DFT results

r²SCAN run on Au8Ga2Y in C2/m, monoclinic finished: volume = 19 Å³/atom
r2SCAN+U run on Na2Co(HPO3)2 in P212121 finished: volume = 11 Å³/atom; vs measured: Na2Co(HPO3)2 (Pnma): volume = 11.44 Å³/atom (diffraction)
r²SCAN run on La2In5Ge in Pbam finished: volume = 26 Å³/atom
r²SCAN run on K3O8TcY3 in R-3m, rhombohedral finished: volume = 16 Å³/atom
r²SCAN run on AcO5SbZn in C2/c, monoclinic finished: volume = 14 Å³/atom
r²SCAN run on AlAuCaGa in Amm2, orthorhombic finished: volume = 20 Å³/atom
r²SCAN run on AsSeY2 in R-3m, rhombohedral finished: volume = 24 Å³/atom
r²SCAN run on Pd8Bi in I4/mmm finished: volume = 16 Å³/atom
r2SCAN+U run on Br6HgU in P-1, triclinic finished: volume = 34 Å³/atom
r2SCAN+U run on FeLi4Ni3O16P4 in Pm, monoclinic finished: volume = 10 Å³/atom
r²SCAN run on Hf2Rh2Zr3 in C2/m, monoclinic finished: volume = 20 Å³/atom
r²SCAN run on BK2NaO3 in C2, monoclinic finished: volume = 15 Å³/atom
r²SCAN run on O11P2Re2 in Pnma, orthorhombic finished: volume = 13 Å³/atom
r²SCAN run on Fe2IrMn in P4/mmm, tetragonal finished: volume = 13 Å³/atom
r²SCAN run on calcium metagermanate in I41/a, tetragonal finished: volume = 12 Å³/atom; vs measured: CaGeO3 (Pnma): volume = 10.32 Å³/atom (diffraction)
r²SCAN run on AsClF3Rb in P-1, triclinic finished: volume = 21 Å³/atom
r2SCAN+rVV10 run on AgH4MoNS4 in I-4, tetragonal finished: volume = 16 Å³/atom
r²SCAN run on Au5Si in P1, triclinic finished: volume = 19 Å³/atom
r²SCAN run on In3Na3S8Sn in R-3m, rhombohedral finished: volume = 22 Å³/atom
r²SCAN run on CAS2 in P-1, triclinic finished: volume = 13 Å³/atom
r²SCAN run on Au4In4Mg3 in Immm, orthorhombic finished: volume = 21 Å³/atom
r²SCAN run on AuCY3 in Pnma, orthorhombic finished: volume = 23 Å³/atom
r2SCAN+rVV10 run on La6NP2Te3 in C2/m, monoclinic finished: volume = 29 Å³/atom
r²SCAN run on KNi2P2 in C2/m, monoclinic finished: volume = 19 Å³/atom
r²SCAN run on SSeY in Immm, orthorhombic finished: volume = 24 Å³/atom
r2SCAN+rVV10 run on PdSiSr2 in R3m, rhombohedral finished: volume = 33 Å³/atom
r2SCAN+rVV10 run on triarsenic acid in P-1, triclinic finished: volume = 10 Å³/atom; vs measured: volume = 10.29 Å³/atom (diffraction)
r²SCAN run on Pt8Rh2Sb in C2/m, monoclinic finished: volume = 16 Å³/atom
r2SCAN+rVV10 run on LiTlNpBr5 in C2/c finished: volume = 34 Å³/atom
r2SCAN+rVV10 run on Br3HK in P21/c, monoclinic finished: volume = 29 Å³/atom
r²SCAN run on LaNi2Pt in R-3m finished: volume = 17 Å³/atom
r2SCAN+rVV10 run on C16H18N2O3 in P21, monoclinic finished: volume = 9 Å³/atom